Computed values

Within HSE, orthorhombic Cs₂TiOF₄ (Pna2₁) is found to have a computed minimum direct band gap of 6.50 eV.

Within HSE, orthorhombic BaNiS₂ (Cmcm) is found to have a computed minimum direct band gap of 1.61 eV.

rhombohedral TlAsF₆ (R3̄) was studied in HSE, where its computed minimum direct band gap equals 6.37 eV.

monoclinic SbBO₃ (Cc) was studied in HSE, where its computed minimum direct band gap equals 5.54 eV.

Within HSE, monoclinic Si₄OCl₄ (Pm) is found to have a computed minimum direct band gap of 2.07 eV.

Within r2SCAN+U, Li3WO4 (P-1) is found to have a computed minimum direct band gap of 1.80 eV.

Within HSE, hexagonal TlBiS₂ (P6₃/mmc) is found to have a computed minimum direct band gap of 1.08 eV. In the lab, TlBiS2 (R-3m) shows a band gap of 0.4 eV.

orthorhombic Be₂BrF₃ (Ima2) was studied in HSE, where its computed minimum direct band gap equals 6.89 eV.

Within HSE, ScGa3O3N2 (P63/mmc) is found to have a computed minimum direct band gap of 3.85 eV, a ρ_calc of 5.42 g cm⁻³ and an energy above the convex hull of competing phases of 52 meV atom⁻¹.

tetragonal Th₂COCl₂ (P4̄m2) was studied in HSE, where its computed minimum direct band gap equals 2.83 eV.

Within HSE, hexagonal La₃WO₆(BO₃) (P6₃) is found to have a computed minimum direct band gap of 4.88 eV.

Within HSE, trigonal LuRhCl₆ (P312) is found to have a computed minimum direct band gap of 3.46 eV.

orthorhombic Al₂CO (Pna2₁) was studied in HSE, where its computed minimum direct band gap equals 4.42 eV.

Within HSE, rock-salt GeSe (Fm-3m) is found to have a computed minimum direct band gap of 0.09 eV. When GeSe (orthorhombic layered, Pnma) is measured, the smallest direct gap is 1.21 eV (300 K, photoreflectance).

tetragonal InTe was studied in HSE, where its computed minimum direct band gap equals 0.38 eV. Experiment gives InTe (I4/mcm) a band gap of 0.22 eV (polycrystal, optical absorption).

Within GGA-PBEsol, MoO3·H2O (P21) is found to have a computed minimum direct band gap of 1.76 eV.